{"formula": "Ta3CrGa2C2", "sg": "P3m1", "xc": "r2SCAN meta-GGA", "mean atomic volume [A^3/atom]": 13.7}
{"formula": "Ag₆SeSF₂", "sg": "P1", "xc": "r2SCAN meta-GGA", "mean atomic volume [A^3/atom]": 18.7}
{"formula": "RbCeON", "sg": "R3m", "xc": "r2SCAN meta-GGA", "mean atomic volume [A^3/atom]": 18.8}
{"formula": "Pd₁₂Y₂As₇", "sg": "P3̄", "xc": "r2SCAN meta-GGA", "mean atomic volume [A^3/atom]": 16.9}
{"formula": "C6H9Cl3O3", "sg": "P21", "lab value": "volume 11.90 Å³/atom (123 K, diffraction)", "xc": "r2SCAN+rVV10", "mean atomic volume [A^3/atom]": 11.4}
{"formula": "Zn₅Au₆Ag", "sg": "Cmmm", "xc": "r2SCAN meta-GGA", "mean atomic volume [A^3/atom]": 16.0}
{"formula": "Ag₁₁Ca₃", "sg": "Immm", "xc": "r2SCAN meta-GGA", "mean atomic volume [A^3/atom]": 21.3}
{"formula": "ordered Zr₀.₅Ti₀.₅As₀.₅P₀.₅", "sg": "P6₃mc", "xc": "r2SCAN meta-GGA", "mean atomic volume [A^3/atom]": 17.8}
{"formula": "AlAg₃Se₃", "sg": "P2₁/c", "xc": "r2SCAN+rVV10", "mean atomic volume [A^3/atom]": 23.0}
{"formula": "TmHo₂CeN₄", "sg": "P2/m", "xc": "r2SCAN meta-GGA", "mean atomic volume [A^3/atom]": 14.6}
{"formula": "GaFe₃", "sg": "I4/mmm", "lab value": "GaFe3 (Pm-3m): volume 12.45 Å³/atom (diffraction)", "xc": "r2SCAN meta-GGA", "mean atomic volume [A^3/atom]": 12.2}
{"formula": "Ca3Zn3Si", "sg": "C2/m", "xc": "r2SCAN meta-GGA", "mean atomic volume [A^3/atom]": 23.2}
{"formula": "Mg6IrPt2", "sg": "P-3m1", "xc": "r2SCAN meta-GGA", "mean atomic volume [A^3/atom]": 16.8}
{"formula": "Ir₆Ti₅Zr", "sg": "Immm", "xc": "r2SCAN meta-GGA", "mean atomic volume [A^3/atom]": 15.3}
{"formula": "Pt₁₄NiTa", "sg": "P4/mmm", "xc": "r2SCAN meta-GGA", "mean atomic volume [A^3/atom]": 15.2}
{"formula": "CsCdAsO4", "sg": "R-3", "xc": "r2SCAN meta-GGA", "mean atomic volume [A^3/atom]": 18.8}